First-principles data

TlBiSe2 [R-3m] | r²SCAN+rVV10 | energy released on O₂ uptake: 3.02 eV per molecule | O₂ uptake by weight in the first reaction step: 2.8 %
ZnWTe₂Cl₂ [P3m1] | HSE06 | calculated electronic band gap: 1.4 eV
Sr₂MnMoO₆ [R3̄] | r2SCAN | volume per atom: 13 A^3/atom; vs experimental value: Sr2MnMoO6 (P21/c): volume = 12.81 Å³/atom (diffraction)
LiLuO₂ [Fd3̄m] | r2SCAN | formation enthalpy: -3.1 eV/atom
VAu₃ [Pm3̄m] | r2SCAN | volume per atom: 17 A^3/atom
MgAl2S4 [Pc] | HSE06 | calculated min. direct gap: 4.87 eV; vs experimental value: MgAl2S4 (Pnma): band gap = 4.14 eV (single crystal, 300 K, optical energy gap)
CsCoFeTe₃ [Ama2] | r²SCAN+rVV10 | volume per atom: 32 A^3/atom
Mn₃Co₃B₂ [Amm2] | r2SCAN | volumetric mass density: 7.43 g/cc | cohesive energy (E_coh): 4.78 eV/atom | DOS(EF): 0.31 per eV per atom
Li₄TeCl₂ [I4₁/a] | PBE | volume per atom: 21 A^3/atom
K2PtP2 [Cmcm] | r²SCAN+rVV10 | net magnetic moment μ: 0.0 μ_B/atom
Rb2MgVF6 [Pmma] | r2SCAN | net magnetic moment μ: 0.0 μ_B/atom
Th2S3-type titanium(III) oxide [Pnma] | PBE | volumetric mass density: 5.15 g/cc | decomposition energy (negative if stable): 57 meV/atom | cohesive energy (E_coh): 6.82 eV/atom | DOS(EF): 0.43 per eV per atom; vs experimental value: Ti2O3 (R-3c): density = 4.486 g/cm³ (298 K), cohesive energy = 6.7 eV per atom (heat of atomization of crystalline solid)